Simulation summary

monoclinic Rb2P2MnS6 [P21/c, no. 14] by DFT (PBEsol) => average volume per atom 25 A^3/atom [experimental value: volume = 25.81 Å³/atom (293 K, diffraction)]
tetragonal SrPdRuGe2 [I-4m2, no. 119], neutral vacancy on the Ru sublattice, 25-atom supercell, referenced to the pure elements by PET-MAD-S 1.6 (machine-learned potential) => E_f 1.0 eV
BaCaAsF, (101) film, about 8 Å thick (on the ordered crystal's own axes) by DFT (PBEsol) => ionisation energy 3.5 eV
Ga3AlPAs3 [Pc], Sn substituting for Al, 1 in 4 by HSE06 hybrid DFT => calculated largest eigenvalue gap in the neighborhood of the Fermi level 0.229 eV, calculated electronic gap between occupied and empty levels 0.000 eV
Cu2HgSnTe4 [I-42m], Ti substituting for Sn, 1 in 4 by r2SCAN meta-GGA => cell length a 6.240 Å, c-axis lattice parameter 12.30 Å, ⟨d⟩ from the doped site to its 4 NNs 2.650 Å, ΔV_atom/V_atom -1.182 %
rhombohedral Au [R-3m, no. 166], (0001) face, d_slab = 7.1 Å by r2SCAN+SOC => work function 5.2 eV [experimental value: Au (Fm-3m): work function = 5.1 eV (approximate value)]
CaPt2GeSi [P4/nmm], neutral Pt-on-Si antisite, 30-atom cell by WC => DOS near EF (about ±0.4 eV) 0.475 states/eV per atom
monoclinic ZrTeS4 [P2/m, no. 10], free-standing 2D crystal, 1-layer by rVV10 => hole effective mass (harmonic mean over directions) 0.316 m_e